crystal & symmetry & case & measured & theory & remark & result \\
\hline
orthorhombic O8Si3Ti & Cmmm, #65 & - & - & DFT-HSE06 & - & calculated band gap 3.59 eV \\
CsLiPdO2 & C2/m & - & - & DFT-PBEsol & doubtful & directionally averaged hole effective mass (harmonic mean) 2.273 m₀ \\
Sc2AuGa3 & P3m1 & - & - & DFT-HSE06 & - & calculated band gap 0.00 eV \\
NiAs-type AlP & - & at 2 GPa & - & optB88-vdW & - & wavenumber of the lowest-lying optical phonon at the Brillouin zone centre (negative if imaginary) 166.0 cm-1 \\
rhombohedral F6RhSr & R-3, #148 & - & - & r2SCAN+rVV10 & - & calculated band gap 0.35 eV \\
tetragonal Cl2Cs4O & I4/mmm, #139 & - & - & DFT (LDA) & - & volume per atom 35.8 Å³ per atom \\
rhombohedral F6NiSn & R-3, #148 & -3% uniaxial strain along [0001] & unstrained F6NiSn (R-3): volume 13.18 Å³/atom (diffraction) & DFT-r2SCAN & - & volume per atom 12.9 Å³ per atom \\
cubic RhV & Pm-3m, #221 & - & - & DFT-PBEsol & without LO-TO splitting & highest Γ-point phonon frequency 165 cm-1 \\